First-principles data

Q: What does HSE06 give for Fe6SiGe2 (#189) (remark: doubtful)?
A: The atomic volume is 13 Å³/atom.

Q: What does GGA-PBEsol give for GaAlO2 (#166) (remark: without LO-TO splitting)?
A: The highest Γ-point phonon frequency is 698 1/cm.

Q: What does HSE06 give for KRbCl2F2 (#63)?
A: The mean K–neighbor distance (5 nearest neighbors) is 2.743 Å.

Q: What does MS1 give for CaMgGa2Al (#119)?
A: The D(E) averaged from about 0.2 eV below to about 0.2 eV above EF is 0.235 states/eV per atom.

Task: estimate the r²SCAN result for Fe3GaAl2 (#123) (remark: doubtful: it relaxed to a cell whose proportions differ from the given one's by over 8%).
Answer: D(E) averaged from about 0.2 eV below to about 0.2 eV above EF 0.807 states/eV per atom, spin polarisation near the Fermi level -53.24 %, single-crystal elastic constant C11 35.99 GPa, single-crystal elastic constant C12 253.9 GPa, single-crystal elastic constant C13 61.97 GPa and single-crystal elastic constant C33 211.8 GPa

Task: estimate the GGA-PBEsol result for NaAgS (#129) (remark: doubtful: the gap is so narrow that the bands may be inverted).
Answer: hole effective mass (harmonic mean over directions) 0.184 m_0

Task: estimate the GGA-PBEsol result for TaNb (Fd-3m).
Answer: atomic volume 18 Å³/atom

Q: What does r²SCAN give for BaAg2InSn (#44)?
A: The D(E) averaged from about 0.2 eV below to about 0.2 eV above EF is 0.411 states/eV per atom, the direction-averaged Drude plasma frequency is 4.211 eV and the direction-averaged ρλ is 23.53 10⁻¹⁶ Ω m².

Q: What does LDA give for Sc2Zn (#139)?
A: The D(E) averaged from about 0.2 eV below to about 0.2 eV above EF is 1.440 states/eV per atom and the mean Fermi speed is 1.766 10⁵ m/s.

Task: estimate the r²SCAN result for K2HfI6 (#148).
Answer: hole effective mass (harmonic mean over directions) 0.601 m_0

Task: estimate the GGA-PBEsol result for In4GaP3Sb2 (R3m) (at 4 GPa) (remark: without LO-TO splitting).
Answer: highest Γ-point phonon frequency 338 1/cm

Q: What does LDA give for BaSrGa2 (#123)?
A: The atomic volume is 29 Å³/atom.

Q: What does HSE06 give for NaPSSe2 (#71)?
A: The frequency of the lowest Γ-point optical mode (negative values denote imaginary frequencies) is -42.79 1/cm.

Q: What does HSE06 give for HfWTiN3 (#164)?
A: The atomic volume is 10 Å³/atom.

Task: estimate the SCAN result for RbKLaYO4 (P2/m) (remark: doubtful: it includes the strain energy of another functional's geometry).
Answer: K2LaYO4–Rb2LaYO4 mixing energy (P2/m endmembers as reference) 0.331 meV atom⁻¹

Q: What does GGA-PBEsol give for Sr3CaBr8 (#139) (+3% uniaxial strain along [001], other dimensions held) (remark: without LO-TO splitting)?
A: The highest Γ-point phonon frequency is 151 1/cm.

Task: estimate the PBEsol+DMFT result for 3R-MoS2 (#160) (+2% uniaxial strain along [1-100]).
Answer: largest screened d-shell local moment in the paramagnetic phase 0.015 μ_B and instantaneous d-shell moment (maximum over sites) 1.722 μ_B

Task: estimate the r²SCAN result for Ta2Ti2GeSi (#99) (on the lattice of Ta2V2GeSi).
Answer: mean distance to the closest neighbouring atom 2.557 Å and avg. NN distance at the Ti site (8 neighbors) 2.543 Å

Task: estimate the LDA result for A15 V3Co.
Answer: D(E) averaged from about 0.2 eV below to about 0.2 eV above EF 0.830 states/eV per atom

Task: estimate the GGA-PBEsol result for Li2BaSe2 (#164) (on the lattice of Li2SrSe2).
Answer: frequency of the lowest Γ-point optical mode (negative values denote imaginary frequencies) 103.6 1/cm, mean clamped-ion dielectric constant 5.361, directionally averaged long-wavelength refractive index 2.315 and birefringence (ne − no) -0.003

Q: What does r²SCAN give for MnRhPtIn (#216)?
A: The magnetic moment is 1.3 Bohr magnetons per atom.

Task: estimate the GGA-PBEsol result for PtPd (#187).
Answer: compression modulus 246 GPa

Task: estimate the LC-ωPBE result for CuSiO3 (#51) (+1.5% uniaxial strain along [010]) (remark: not the ground state).
Answer: largest single-site spin moment (m_max) 0.771 μ_B

Q: What does N12 give for ZnAc2O4 (#139)?
A: The atomic volume is 15 Å³/atom.

Experiment gives Al2Cu (I4/mcm) a volume of 14.96 Å³/atom (diffraction).
Q: What does PET-OMAD-S (machine-learned potential) give for C16 Al2Cu?
A: The atomic volume is 14 Å³/atom.

Q: What does r²SCAN give for Al2STe2 (Imm2)?
A: The total (electronic + ionic) dielectric constant is 9.

Q: What does BEEF-vdW give for NbWAlCu (#25)?
A: The D(E) averaged from about 0.2 eV below to about 0.2 eV above EF is 0.703 states/eV per atom and the mean Fermi speed is 3.018 10⁵ m/s.

Q: What does Stillinger-Weber (force field) give for Zn2Hg4STe5 (#156)?
A: The frequency of the lowest Γ-point optical mode (negative values denote imaginary frequencies) is 20.89 1/cm.

Task: estimate the GGA-PBEsol result for BaInZn2Ge (#44) (remark: without LO-TO splitting).
Answer: highest Γ-point phonon frequency 195 1/cm

Q: What does TM give for MgZnPb2As4 (#82)?
A: The atomic volume is 28 Å³/atom.

Task: estimate the PBE0 result for Al4SiC4 (P63mc) (+2% uniaxial strain along [1-100]) (remark: without LO-TO splitting).
Answer: highest Γ-point phonon frequency 933 1/cm

Q: What does mBJ give for Sc2CS (#160)?
A: The hole effective mass (harmonic mean over directions) is 0.570 m_0.